La2NiN2 (I4/mmm) by PBEsol -> C33 269.1 GPa, C44 35.10 GPa, Poisson's ratio (Voigt–Reuss–Hill average) 0.300, polycrystalline longitudinal sound velocity 5.171 km s⁻¹, speed of sound (shear waves, polycrystal) 2.763 km s⁻¹, ΘD (elastic) 360.9 K
Pt4Mg3In5 (P-43m) by r²SCAN -> enthalpy of formation -0.66 eV atom⁻¹
SrPtSb2 (Cmmm) by PBEsol -> frequency of the lowest Γ-point optical mode (negative values denote imaginary frequencies) 57.32 cm⁻¹
ordered Ti3Al0.5Ga0.5C (Fm-3m) by r²SCAN -> enthalpy of formation -0.71 eV atom⁻¹
Ag3TiF7 (Cm) by r2SCAN+rVV10 -> cell volume per atom 13.1 Å³ per atom
Te4Sb3AsSe2 (Cm) by r2SCAN+D3(BJ) -> frequency of the lowest Γ-point optical mode (negative values denote imaginary frequencies) 39.05 cm⁻¹
SrPdF6 (Fm-3m), biaxially strained by +3% in the (001) plane, cell otherwise fixed by PBEsol -> elastic strain energy 13.28 meV/atom, avg. in-plane stress (+ = tension) 3.219 GPa
irarsite (IrAsS) (P213) by HSE06 -> calculated lowest direct bandgap 2.907 eV
Ga2AlP2As (Imm2) by GFN1-xTB (tight binding) -> Hill-averaged shear modulus GH 35.37 GPa, Young's modulus (Voigt–Reuss–Hill average) 89.52 GPa, Poisson's ratio (Voigt–Reuss–Hill average) 0.265, empirical-model Hv 5.342 GPa, polycrystalline longitudinal sound velocity 5.428 km s⁻¹, speed of sound (shear waves, polycrystal) 3.068 km s⁻¹
Pb4SnSTe4 (R-3m) by GW (G0W0 from r2SCAN) -> calculated energy band gap 0.61 eV
Pd3Ir3GeSi2 (P-6) by PBEsol -> C33 261.3 GPa, C44 86.83 GPa, Poisson's ratio (Voigt–Reuss–Hill average) 0.376, polycrystalline longitudinal sound velocity 4.869 km s⁻¹, speed of sound (shear waves, polycrystal) 2.173 km s⁻¹, ΘD (elastic) 301.4 K
dehydroxylated pyrophyllite (Al2Si4O11), under uniaxial strain of -0.75% in the [010] direction by r2SCAN+D3(BJ) -> lattice parameter a 5.182 Å, unit cell dimension b 5.148 Å, unit cell dimension c 9.399 Å, density ρ 2.624 g/cc, avg. NN distance rNN 1.627 Å, shortest Si–X distance (X in the first shell) 1.607 Å; vs measured: Al2Si4O11 (P-1): a = 5.191 Å (powder X-ray diffraction, on the paper's own axes)
GePTe3 (R-3), biaxially strained by +3% in the (0001) plane, cell otherwise fixed by PET-OMAD-S+D3(BJ) (machine-learned potential) -> elastic strain energy 14.06 meV/atom, avg. in-plane stress (+ = tension) 2.897 GPa
rock salt strontium selenide by HSEsol -> calculated energy band gap 3.00 eV; vs measured: band gap = 3.81 eV (NaCl type, single crystal, 2 K, indirect, X conduction band to Γ valence band)
ordered Cd0.8Mg0.2S (R3m) by TASK -> hole conductivity effective mass (directional harmonic mean) 0.570 m0
Ir4Cu3 (R3) by PBEsol -> enthalpy of formation 0.13 eV atom⁻¹
ordered MgTe0.25Se0.75 (Pm-3m), (111) biaxial strain, ε = +2% by r²SCAN -> cell volume per atom 22.7 Å³ per atom
diindium pentatelluride (C2/m) by HSE06+D3(BJ) -> bulk modulus B0 27 GPa
AgAuAl2Se4 (I-4) by r²SCAN -> density ρ 5.740 g/cc, avg. NN distance rNN 2.460 Å, lattice parameter a 5.946 Å, unit cell dimension c 11.04 Å, average Al-site bond length (4 nearest neighbors) 2.400 Å
TaWMo2C4 (Pmm2) by r2SCAN-L -> cell volume per atom 10.8 Å³ per atom
Cr3Si-type Mo3Al by PBEsol -> electronic density of states near the Fermi level (within about 0.2 eV) 0.434 states/eV per atom
Rb4BeP2 (R-3m) by PET-OMat-S (machine-learned potential) -> C44 4.84 GPa, Poisson's ratio (Voigt–Reuss–Hill average) 0.289, polycrystalline longitudinal sound velocity 3.050 km s⁻¹, speed of sound (shear waves, polycrystal) 1.663 km s⁻¹, ΘD (elastic) 165.7 K
ordered Ge0.8Sn0.2S0.2Se0.8 (R3m) by PET-MAD-S 1.6 (machine-learned potential) (remark: doubtful: it relaxed to a cell whose proportions differ from the given one's by over 8%) -> bulk modulus B0 29 GPa
tetragonal scheelite BVO (I41/a), (110) biaxial strain, ε = -1.5% by r²SCAN -> frequency of the lowest Γ-point optical mode (negative values denote imaginary frequencies) 61.86 cm⁻¹, direction-averaged optical dielectric constant 6.550, static refractive index n(0) averaged over directions 2.559; vs measured: unstrained BiVO4 (phase not stated): refractive index = 2.45 (at 670 nm, mean index)